Calculated properties

sodium hexafluoroarsenate (NaAsF6), thin (001)-oriented layer, thickness ≈ 8 Å, indices referred to the ordered cell, H substituted for the outermost F
functional: DFT-LDA
electron affinity: 2.53 eV

hcp Ru (space group P63/mmc), (10-10) surface, 9.3 Å film
functional: DFT (PBEsol)
density of states within about 0.2 eV of the Fermi level: 1.241 states/eV per atom

S1 Se1 Te1 Zn3 (space group P3m1)
functional: PBE+D3(BJ)
hole mass (harmonic mean over directions): 0.237 m_e

ordered MoS1.5Se0.5 (space group Pmm2), Sb dopant on a Se site, 1 of 4 replaced
functional: HSE06 hybrid DFT
theoretical widest gap near the Fermi level: 0.828 eV
theoretical gap between filled and empty levels: 0.000 eV
experiment: MoS1.5Se0.5 (alloy, P63/mmc): optical gap 1.79 eV (1 layer, photoluminescence)

ordered K0.5Na0.5Ta0.5Nb0.5O3 (space group Pmm2)
functional: DFT (PBE)
remark: doubtful: the cell and its end members may not have kept one structure
energy of mixing from K2TaNbO6 and Na2TaNbO6 in the P4mm structure: 2.126 meV/atom

C1 Ge4 Si4 Sn1 (space group Cm), neutral Si vacancy (site 4 of 4), 30-atom simulation cell
functional: DFT (PBEsol)
mean outward shift of the defect site's first shell of neighbours: -0.501 Å
largest shift of a host atom: 1.626 Å

ordered Ge0.25Si0.75O2 (space group P2/m), neutral Si antisite on the Ge site, pure-element reservoirs, 48-atom supercell
functional: TPSS
remark: doubtful: it includes the strain energy of another functional's geometry
formation energy: -3.30 eV

Al5 Ga1 N6, thin (10-10)-oriented layer, t_film ≈ 9 Å, surface ∥ parent {11-20}_hex, In replacing the outermost Al
functional: HSE06 hybrid DFT
electron affinity: 3.60 eV

ordered Ga0.5Al0.5Sb (space group P-4m2), Se dopant on a Sb site, 1 of 16 replaced
functional: DFT (PBEsol)
lattice constant a: 4.327 Å
lattice constant c: 6.140 Å
mean distance from the doped site to its 4 nearest neighbours: 2.606 Å
change in volume per atom: -0.237 %

chalcopyrite zinc germanium phosphide (space group I-42d), neutral P vacancy, 32-atom simulation cell
functional: HSE06 hybrid DFT
remark: doubtful: the moment doesn't fit the electron count, so bands are partly filled on this k-mesh
theoretical widest gap near the Fermi level: 0.905 eV
theoretical gap between filled and empty levels: 0.000 eV
net spin moment of the cell: 0.764 μB
largest spin moment on one atom: 0.116 μB
experiment: undoped ZnGeP2 (I-42d): band gap 2.0 eV (single crystal, absorption edge and electroreflectance)

Al3 Ni2(0001) (space group R-3m), 9.9 Å thick film
functional: DFT (PBE)
remark: doubtful: it includes the strain energy of another functional's geometry
surface energy: 1.02 J/m2

ordered InGa0.5Al0.5O3 (space group P-6m2), neutral H at an interstitial site, pure-element reservoirs, 30-atom supercell
functional: PBEsol+D3(BJ)
remark: doubtful: it includes the strain energy of another functional's geometry
formation energy: 1.24 eV

Al1 Ga2 O6 Sc1 (space group R3)
functional: GW (G0W0 from PBEsol)
theoretical band gap: 5.95 eV

ordered CsBr0.5Cl0.5 (space group Fm-3m)
functional: PET-OMAD-S (machine-learned potential)
shear modulus (Hill average): 8.85 GPa
Young's modulus (Hill average): 22.52 GPa
highest zone-centre vibration of the computed cell: 93.26 cm⁻¹
energy of mixing from CsBr and CsCl in the Pm-3m structure: 7.354 meV/atom
Poisson's ratio (Hill average): 0.273
longitudinal speed of sound in a polycrystal: 2.536 km/s

Al2 Ga1 P3 (space group Imm2)
functional: DFT (PBE)
lattice constant a: 3.896 Å
lattice constant b: 11.69 Å
lattice constant c: 5.505 Å

AgTlSe (space group Pnma)
functional: DFT (PBEsol)
volume: 23.4 Å³/atom
experiment: volume 25.11 Å³/atom (diffraction)